Computed values

Ti3Mo2Si3 [Amm2] | DFT-r2SCAN (remark: the magnetic order is undecided) | net magnetic moment μ: 0.05 μB/atom
Ni2SiO4 [Fd-3m] | DFT-r2SCAN | ρ: 5.35 g/cm^3 | ΔE vs. competing phases: 4 meV atom⁻¹ | atomisation energy per atom: 5.58 eV/atom; vs experiment: density = 5.351 g/cm³ (spinel, single crystal, 298 K)
sodium magnesium arsenide (NaMgAs) [F-43m] | AFQMC on the volume (with the RPA's size correction) | AFQMC bulk modulus: 45.6 GPa | V_AFQMC: 22.87 Å³/atom | volume correction ΔV/V from AFQMC: 0.2 %; vs experiment: NaMgAs (P4/nmm): volume = 23.18 Å³/atom (diffraction)
zinc-blende CdTe [F-43m] | r2SCAN+rVV10 | ρ: 5.75 g/cm^3 | atomisation energy per atom: 2.43 eV/atom; vs experiment: density = 5.85 g/cm³ (cubic), cohesive energy = 99 kcal/mol (ZnS type, atomization enthalpy at 298 K, thermochemical cycle)
HoCu4Al8 intermetallic [I4/mmm] | DFT-r2SCAN (remark: 4f moments left out) | net magnetic moment μ: 0.00 μB/atom
(010) Si2Se surface [Cmcm] | DFT-r2SCAN | ionization potential: 4.86 eV
iron boride (Fe5B6) [Cmmm], (101) slab | DFT-r2SCAN | surface energy σ: 1.95 J m-2
Zr4TaAl3 intermetallic [I4/mcm], (112) slab | DFT-r2SCAN | surface energy σ: 2.06 J m-2
wurtzite BP [P63mc] | DFT-HSE06 | calculated band-gap energy: 1.68 eV; vs experiment: BP (zinc blende, F-43m): band gap = 2.0 eV
LiPt7 intermetallic [Fm-3m] | DFT-r2SCAN | heat of formation: -0.27 eV/atom
strontium manganese oxide (Sr4Mn3O10) [Cmce] | r2SCAN+U | average volume per atom: 12.6 Å³/atom; vs experiment: volume = 12.58 Å³/atom (293 K, diffraction)
magnesium molybdenum oxide (MgMoO4) [P-1], (110) slab | DFT-r2SCAN | surface energy σ: 0.72 J m-2